Calculated properties

r²SCAN gives Sr3Pd (space group Pnma) a ΔE_f of -0.35 eV/atom.
r²SCAN gives hexagonal titanium diboride a ΔE_f of -1.12 eV/atom. Measurements on it find a formation enthalpy of -71 kcal/mol (C32, hexagonal).
r²SCAN gives NbMo2Ga (space group F-43m, no. 216) (ISPIN = 1) a ΔE_f of 0.01 eV/atom.
r²SCAN gives Cr3Co2CP (space group Fd-3m, no. 227) a ΔE_f of -0.18 eV/atom.
r²SCAN predicts that YTe2 (space group C2/m, no. 12) has a ΔE_f of -1.36 eV/atom.
r²SCAN predicts that CsAgCuTaTe4 (space group Pma2) has a ΔE_f of -0.56 eV/atom.
r2SCAN+rVV10 predicts that Y3Bi2Te (space group Immm, no. 71) has a ΔE_f of -1.30 eV/atom.
r²SCAN gives LaMg2N2 (space group P-3m1, no. 164) a ΔE_f of -0.93 eV/atom.
revTPSS gives La2NiIrSi2 (space group Imm2, no. 44) a ΔE_f of -0.79 eV/atom.
r²SCAN gives WMoN (space group P4/nmm) a ΔE_f of -0.28 eV/atom.
r²SCAN gives HfTe (space group P-6m2, no. 187) a ΔE_f of -0.77 eV/atom.
r²SCAN predicts that Co5GaB2 (space group I4/mcm) has a ΔE_f of -0.12 eV/atom.
HSEsol gives beryllium orthovanadate (space group C2, no. 5) a ΔE_f of -2.54 eV/atom.
HSE predicts that MnGe7O16 (space group Cmmm) has a ΔE_f of -1.69 eV/atom.
r²SCAN predicts that Lu4Cu3ZnSn4 (space group P63/mmc, no. 194) has a ΔE_f of -0.59 eV/atom.
r²SCAN gives Sn5SiO3 (space group P21, no. 4) a ΔE_f of -1.22 eV/atom.
r²SCAN predicts that Ac4Ge3 (space group I-43d) has a ΔE_f of -0.87 eV/atom.
GGA-PBEsol predicts that ThB2N (space group R-3m) has a ΔE_f of -0.93 eV/atom.
r2SCAN+rVV10 predicts that In2GaO4 (space group Fd-3m) has a ΔE_f of -1.70 eV/atom.
HSE06+D3 predicts that epsilon-gallium selenide has a ΔE_f of -0.67 eV/atom. Experimentally, GaSe (P-6m2) has a formation enthalpy of -159 kJ/mol (298 K).
r²SCAN predicts that Sc4Si7 (space group Fmm2) has a ΔE_f of -0.57 eV/atom.
r2SCAN+rVV10 predicts that GeW2S6 (space group P-3m1) has a ΔE_f of -0.67 eV/atom.
r²SCAN gives Ta8MoGa2Sn (space group C2/c) a ΔE_f of -0.13 eV/atom.
r2SCAN+rVV10 gives YScTe6 (space group Pmmn, no. 59) a ΔE_f of -0.95 eV/atom.